| Formula | Space group | System | Theory | Remark | Result | experiment |
|---|---|---|---|---|---|---|
| rock-salt TiC | Fm$\bar{3}$m, cubic | - | PBEsol | - | density of states within about 0.2 eV of the Fermi level 0.150 states/eV per atom; mean Fermi velocity 5.629 10⁵ m/s; shear modulus (Hill average) 190.9 GPa; Young's modulus (Hill average) 463.1 GPa; elastic constant C11 558.5 GPa; elastic constant C12 123.4 GPa | shear modulus 182 GPa (isotropic average of measured elastic constants), Young's modulus 450 GPa (refractory fibre), C11 515 GPa, C12 113 GPa |
| Re$_3$Ga | Pm$\bar{3}$n, cubic | - | r2SCAN+SOC | - | density of states within about 0.2 eV of the Fermi level 0.668 states/eV per atom | - |
| AuAg$_2$Sn | P$\bar{6}$m2, hexagonal | - | r2SCAN | doubtful | density of states within about 0.2 eV of the Fermi level 0.293 states/eV per atom; mean Fermi velocity 10.58 10⁵ m/s | - |
| C15 YPt$_2$ | - | using the LaPt$_2$ cell parameters | r2SCAN | - | density of states within about 0.2 eV of the Fermi level 0.555 states/eV per atom | - |
| SnAs | I4mm, tetragonal | using the SnP cell parameters | PBE | - | density of states within about 0.2 eV of the Fermi level 0.240 states/eV per atom; mean Fermi velocity 14.39 10⁵ m/s; Drude plasma energy (mean over directions) 7.569 eV; Drude plasma energy (in the basal plane) 8.947 eV; Drude plasma energy (along c) 3.429 eV; resistivity times mean free path, ρλ (mean over directions) 12.51 10⁻¹⁶ Ω m² | - |
| ZrVN$_2$ | R$\bar{3}$m, rhombohedral | - | LDA | - | density of states within about 0.2 eV of the Fermi level 0.466 states/eV per atom; mean Fermi velocity 4.616 10⁵ m/s | - |
| LaNiBN | P4/nmm | - | PBE | - | density of states within about 0.2 eV of the Fermi level 0.452 states/eV per atom | - |
| hexagonal close-packed Y | - | - | PBE | - | density of states within about 0.2 eV of the Fermi level 1.962 states/eV per atom; mean Fermi velocity 2.614 10⁵ m/s | - |
| ScC2 | P6/mmm | on the lattice of ScB2 | PBEsol | - | density of states within about 0.2 eV of the Fermi level 0.516 states/eV per atom; mean Fermi velocity 5.771 10⁵ m/s | - |
| YB$_6$ | Pm$\bar{3}$m, cubic | - | AM05 | - | density of states within about 0.2 eV of the Fermi level 0.121 states/eV per atom | - |
| hcp Mg | P63/mmc | - | r2SCAN+D3(BJ) | - | density of states within about 0.2 eV of the Fermi level 0.380 states/eV per atom | - |
| AuIn2 | Fm-3m | -0.8% biaxial strain in the (001) plane | LDA | - | density of states within about 0.2 eV of the Fermi level 0.341 states/eV per atom; mean Fermi velocity 11.51 10⁵ m/s | - |
| A15 V$_3$Sn | Pm$\bar{3}$n, cubic | - | LAK | - | density of states within about 0.2 eV of the Fermi level 1.140 states/eV per atom | - |
| Hf2ZrC2N | P-3m1 | on the lattice of Hf2TaC2N | PBE | - | density of states within about 0.2 eV of the Fermi level 0.162 states/eV per atom | - |
| infinite-layer CaCuO$_2$ | - | - | PBEsol | - | density of states within about 0.2 eV of the Fermi level 0.176 states/eV per atom; mean Fermi velocity 6.684 10⁵ m/s; Drude plasma energy (mean over directions) 4.356 eV; Drude plasma energy (in the basal plane) 5.318 eV; Drude plasma energy (along c) 0.618 eV; resistivity times mean free path, ρλ (mean over directions) 18.26 10⁻¹⁶ Ω m² | - |
| AgAl$_3$ | P$\bar{6}$m2, hexagonal | - | optB88-vdW | - | density of states within about 0.2 eV of the Fermi level 0.329 states/eV per atom; mean Fermi velocity 10.59 10⁵ m/s | - |
| C15 TaV2 | Fd-3m | at 2 GPa | PBEsol | - | density of states within about 0.2 eV of the Fermi level 1.288 states/eV per atom; Drude plasma energy (mean over directions) 3.502 eV; resistivity times mean free path, ρλ (mean over directions) 8.619 10⁻¹⁶ Ω m² | - |
| HfZr$_2$NbN$_4$ | P$\bar{6}$m2, hexagonal | - | vdW-DF-cx | - | density of states within about 0.2 eV of the Fermi level 0.361 states/eV per atom | - |
| D022 VAl$_3$ | I4/mmm, tetragonal | - | PBEsol | doubtful | density of states within about 0.2 eV of the Fermi level 0.205 states/eV per atom | - |
| α-Ti | P63/mmc | at 10 GPa | PBE | - | density of states within about 0.2 eV of the Fermi level 1.006 states/eV per atom; mean Fermi velocity 2.703 10⁵ m/s | - |
| LaAg | Pm$\bar{3}$m, cubic | - | PBE+SOC | - | density of states within about 0.2 eV of the Fermi level 1.067 states/eV per atom; mean Fermi velocity 4.618 10⁵ m/s | - |
| TiWRuCu | P4mm, tetragonal | - | r2SCAN+SOC | - | density of states within about 0.2 eV of the Fermi level 0.406 states/eV per atom; mean Fermi velocity 3.867 10⁵ m/s | - |
| TiNbMo$_2$ | P2/m, monoclinic | - | LDA | - | density of states within about 0.2 eV of the Fermi level 1.143 states/eV per atom; mean Fermi velocity 3.929 10⁵ m/s | - |
| ordered Ta$_{0.5}$Nb$_{0.5}$Si | Fm$\bar{3}$m, cubic | - | WC | - | density of states within about 0.2 eV of the Fermi level 0.758 states/eV per atom; mean Fermi velocity 4.842 10⁵ m/s | - |